Calculated properties

Formula  Symmetry  Case  Method  Calculated E<sub>g</sub> (direct) [eV]  expt.
digallium pentatelluride  I4/m  +1.5% [100] uniaxial strain  LDA (VWN)  1.028  Ga2Te5 (I4/m): smallest direct gap = 1.36 eV (film, optical absorption corrected for scattering)
SnCa<sub>3</sub>Se<sub>4</sub>  P4/mmm  (001) plane strained biaxially by -2.4%, remaining dimensions unchanged  HSEsol  0.348  -
calcium trisulfide  Aea2  -0.75% (001) biaxial strain  vdW-DF2  0.872  -
marcasite iron disulfide  Pnnm  P = 2 GPa  r²SCAN  1.674  -